Calculated properties

[GW (G0W0@PBE)] MgPbSSe [P-6m2], biaxially strained by +1.6% in the (0001) plane: calculated band gap = 1.16 eV
[r²SCAN+D3(BJ)] ZrSe3 (zirconium triselenide) [P21/m], biaxially strained by +2% in the (001) plane: a-axis length = 5.534 Å, length of lattice vector b = 3.834 Å, c-axis lattice parameter = 9.374 Å, D_calc = 5.527 g cm⁻³, average nearest-neighbour interatomic distance = 2.543 Å, shortest Zr–X distance (X in the first shell) = 2.742 Å [experimental value: ZrSe3 (monoclinic quasi-1D ZrSe3, P21/m): a = 5.415, b = 3.753 Å (300 K, powder XRD, on the paper's own axes)]
[rVV10] Al7As4Sb3 [R3]: me* = 0.08 m_e
[r²SCAN+D3(BJ)] AlBiS [C2/m] (remark: doubtful): a-axis length = 12.32 Å
[PET-OMat-S (machine-learned potential)] CsNa2Sb [R-3m]: V/N = 40.5 Å³ per atom
[r²SCAN] SnVF5 [Immm], ferromagnetic (001) sheets with alternating magnetization: V/N = 16.3 Å³ per atom
[HSE03] ordered Al0.875In0.125N [P-3m1]: E_onset (α = 10 μm⁻¹) = 6.153 eV, 589 nm reflectivity = 14.98 %, n(589 nm) = 2.263, imaginary refractive index (589 nm) = 0.000, n(193 nm) = 2.963, imaginary refractive index (193 nm) = 0.234
[r²SCAN] C12H14N4O2 [P21/c]: calculated band gap = 3.39 eV
[DFT-LDA] LiNbIrAl [F-43m]: ΔEf = -0.69 eV per atom
[HSE06+BSE] CSe2 (carbon diselenide) [Pa-3], pressurized to 1.5 GPa: binding energy Eb of the lowest-energy direct exciton = 1.169 eV, lowest bright exciton energy = 2.056 eV
[MS-B86bl] cubic potassium cadmium fluoride [Pm-3m]: ΔEf = -2.29 eV per atom
[HSE] HgCoC4N4Se4 [I-4], biaxially strained by -0.8% in the (001) plane: directional harmonic mean hole mass ⟨1/mh*⟩⁻¹ = 3.284 m_e, largest on-site spin moment = 2.601 μB, strain energy per atom = 0.165 meV/atom, direction-averaged in-plane stress σip (positive for tension) = -0.137 GPa
[OFR2] ZnLa2C2 [I4/mmm]: ΔEf = -0.19 eV per atom
[MACE-MPA-0 (machine-learned potential)] Fe3Zn [I4/mmm] (remark: doubtful: it relaxed to a cell whose proportions differ from the given one's by over 8%): ΔEf = 0.05 eV per atom
[DFT-LDA] InSbS3Se [P1]: directional harmonic mean hole mass ⟨1/mh*⟩⁻¹ = 1.018 m_e
[PET-MAD-S 1.6 (machine-learned potential)] YHfGe [I4/mmm]: B0 = 79 GPa
[DFT-LDA] Ti4NiAg [P4/mmm], biaxially strained by -2% in the (110) plane: DOS near EF (about ±0.2 eV) = 0.664 states/eV per atom
[GFN1-xTB (tight binding)] GeSi5 [P2/c]: V/N = 22.4 Å³ per atom
[GGA-PBEsol] Cu3Al5 [C2/m]: DOS near EF (about ±0.2 eV) = 0.328 states/eV per atom
[PET-OMat-S (machine-learned potential)] FeBiTe [P21/c]: lowest zone-center optical phonon frequency (negative if imaginary) = 58.61 cm⁻¹
[TM] D022 VPt3 [I4/mmm], ferromagnetic (110) sheets with alternating magnetization: DOS near EF (about ±0.4 eV) = 0.882 states/eV per atom, largest on-site spin moment = 0.853 μB [experimental value: VPt3 (phase not stated): ordered moment = 1 μB (for V, 1.7 K, atomically ordered)]
[r²SCAN] ordered Mg0.8Cd0.2S0.8Te0.2 [I4/m]: ΔEf = -1.30 eV per atom
[optB88-vdW] RbCrSnSe4 [P1], P1 ordering, 67% unlike pairs (remark: doubtful: it includes the strain energy of another functional's geometry): ΔEf = -0.73 eV per atom
[vdW-DF] AsS2 [C2/m]: calculated band gap = 1.05 eV